Simulation summary

Calculations on W3Nb in Pm-3m with PET-OMAD-S (machine-learned potential) (remark: without LO-TO splitting) yield a highest Γ-point phonon frequency of 238 1/cm.
Calculations on Ba2ZrSnO6 in P4/mmm with GGA-PBEsol yield a low-frequency dielectric constant of 34.
Calculations on TiVO4 in P21/c (under biaxial strain of -1% in the (001) plane) with LDA yield a computed band gap of 0.0 eV.
Calculations on In2B2AsSb3 in Imm2 (under an applied pressure of 0.5 GPa) with GGA-PBE yield a density of states within about 0.2 eV of the Fermi energy of 0.438 states/eV per atom.
With r²SCAN, we obtain for InScAl2N4 in P3m1 (at 3 GPa) a low-frequency dielectric constant of 10.
With GGA-PBE, we obtain for alpha-aluminium trifluoride (under biaxial strain of +3% in the (0001) plane) a strain energy of 3.881 meV atom⁻¹ and a direction-averaged in-plane stress σip (positive for tension) of 1.729 GPa.
Calculations on In2GaAl3P6 in P-4m2 (-2% biaxial strain in the (110) plane) with r²SCAN yield a direction-averaged hole mass mh (harmonic mean) of 0.287 m₀, a strain energy of 7.096 meV atom⁻¹ and a direction-averaged in-plane stress σip (positive for tension) of -2.627 GPa.
When CdSe (P63mc) is measured, the bulk modulus is 53 GPa (wurtzite). With r²SCAN, we obtain for wurtzite CdSe in P63mc an incompressibility of 52 GPa.